Calculated properties

| crystal | space group | system | functional | remark | result | measured |
|---|---|---|---|---|---|---|
| Zn$_8$Ga$_{15}$ZrO$_{32}$ | #166 | - | PBEsol | - | magnetic moment 0.00 Bohr magnetons per atom | - |
| Ca7Ag16MgTe16 | P-3m1 | - | HSEsol | - | magnetic moment 0.00 Bohr magnetons per atom | - |
| MoSi2-type Ti$_2$Zn | #139 | - | r²SCAN+rVV10 | - | elongation of the equilibrium crystal habit 1; equilibrium crystal shape (ECS) flatness 1.07; Wulff area fraction of the main facet family 29 %; Wulff-averaged surface energy 2.269 J m-2; 5 nm particle formation energy 0.099 eV per atom; ECS sphericity 0.97 | - |
| CaYb$_2$O$_4$ | #62 | - | r2SCAN | - | V/N 13.2 Å^3/atom | volume = 13.37 Å³/atom (diffraction) |
| V$_5$C$_2$ | #15 | beryllium interstitial defect | r2SCAN | with one C atom pushed out of its site | relaxation volume of one Be interstitial 11.1 Å^3 | - |
| rock salt LaSb | #225 | - | r²SCAN+rVV10 | - | magnetic moment 0.00 Bohr magnetons per atom | - |
| TiS$_2$ | #166 | - | rev-vdW-DF2 | - | V/N 20.7 Å^3/atom | TiS2 (C2/m): volume = 39.12 Å³/atom (diffraction) |
| BiIn$_3$Te$_2$ | #139 | (001) surface | r2SCAN | - | surface energy 0.30 J m-2 | - |
| Cd$_2$SnSiP$_4$ | #82 | iron-on-silicon substitution | r²SCAN, against HSE06's band edges | - | depth of the donor charge transition level from the CBM 1.61 eV; E$_A$ − E$_V$ 0.65 eV; energy separation between the deepest defect level and the nearest band edge 0.65 eV | - |
| Sc8V7WO32 | P1 | - | r2SCAN | - | volumetric mass density 4.67 g/cm^3; E$_{compound}$ − E$_{competing}$ phases 35 meV per atom; energy of cohesion 6.50 eV per atom | - |
| Cu$_4$Ag | #87 | (310) surface | r2SCAN | - | surface energy 1.47 J m-2 | - |
| MnFe$_3$ | #123 | - | r2SCAN | - | volumetric mass density 7.61 g/cm^3; E$_{compound}$ − E$_{competing}$ phases 79 meV per atom; energy of cohesion 4.23 eV per atom; electronic density of states at the Fermi level N(E$_F$) 0.74 per eV per atom | - |